Calculated properties

| Formula | Symmetry | System | Theory | Remark | Result | experiment |
|---|---|---|---|---|---|---|
| Zn$_3$SSe$_2$ | P3m1 | - | PBE | - | lattice parameter a 3.987 angstrom; unit-cell parameter c 9.786 angstrom | - |
| NaMgAs | P4/nmm | Ge substituting for As, 1 in 8 | PBE | - | lattice parameter a 4.396 angstrom; unit-cell parameter c 7.297 angstrom; ⟨d$_{NN}$⟩ (dopant site, 9-fold coordination) 3.000 angstrom; relative change in mean atomic volume 0.439 % | - |
| defect chalcopyrite HgGa2S4 | I-4 | In substituting for Hg, 1 in 5 | PBE | - | lattice parameter a 5.708 angstrom; unit-cell parameter c 10.34 angstrom; ⟨d$_{NN}$⟩ (dopant site, 4-fold coordination) 2.584 angstrom; relative change in mean atomic volume 1.593 % | - |
| B20 cobalt monosilicide | P2$_1$3 | substitutional Al on the Si site (AlSi), 6.25% Al | PBEsol | - | lattice parameter a 4.408 angstrom; ⟨d$_{NN}$⟩ (dopant site, 13-fold coordination) 2.550 angstrom; relative change in mean atomic volume 0.650 % | - |
| BiSbSeTe$_2$ | Cm | substitutional As on the Se site (AsSe) (3-fold site), 1 in 6 | r²SCAN+D3(BJ) | - | lattice parameter a 7.337 angstrom; lattice constant b 4.233 angstrom; unit-cell parameter c 20.39 angstrom; ⟨d$_{NN}$⟩ (dopant site, 3-fold coordination) 2.777 angstrom; relative change in mean atomic volume -1.027 % | - |
| ordered Hf$_{0.5}$Zr$_{0.5}$N | P4/mmm | - | PBE | - | lattice parameter a 3.229 angstrom; unit-cell parameter c 4.563 angstrom; volumetric mass density 10.39 g/cm3; average nearest-neighbor distance 2.281 angstrom; minimum nearest-neighbour distance 2.281 angstrom | - |
| 6H-perovskite LiBa$_3$Ru$_2$O$_9$ | - | substitutional Mo on the Ru site (MoRu), 1 in 4 | PBE | not the ground state | lattice parameter a 5.844 angstrom; unit-cell parameter c 14.36 angstrom; ⟨d$_{NN}$⟩ (dopant site, 6-fold coordination) 1.954 angstrom; relative change in mean atomic volume 0.788 % | - |
| L10 AuCu | P4/mmm | - | PBEsol | - | lattice parameter a 2.824 angstrom; unit-cell parameter c 3.565 angstrom; volumetric mass density 15.22 g/cm3; average nearest-neighbor distance 2.677 angstrom; minimum nearest-neighbour distance 2.677 angstrom | a = 2.8, c = 3.67 Å (X-ray diffraction); AuCu (tetra-auricupride, P4/mmm): density 15.03 g/cm³ |
| barium copper selenide (BaCu$_2$Se$_2$) | I4/mmm | - | r²SCAN | - | lattice parameter a 4.038 angstrom; unit-cell parameter c 13.19 angstrom | a = 4.04 Å |
| ordered W$_{0.5}$Mo$_{0.5}$O$_3$ | P2$_1$ | - | PBEsol | - | lattice parameter a 3.902 angstrom; lattice constant b 7.441 angstrom; unit-cell parameter c 7.603 angstrom | - |
| ordered Sn$_{0.375}$Ge$_{0.625}$ | Cm | - | r²SCAN | - | lattice parameter a 15.87 angstrom; lattice constant b 4.234 angstrom; unit-cell parameter c 7.355 angstrom; volumetric mass density 5.449 g/cm3; average nearest-neighbor distance 2.562 angstrom; angle β between the conventional lattice vectors a and c 117.5 deg | - |
| ordered In$_{0.75}$Ga$_{0.25}$P | R3m | substitutional Cd on the In site (CdIn) (site 1 of 3), 1 in 12 | r²SCAN | - | lattice parameter a 4.083 angstrom; unit-cell parameter c 40.38 angstrom; ⟨d$_{NN}$⟩ (dopant site, 4-fold coordination) 2.533 angstrom; relative change in mean atomic volume -0.247 % | - |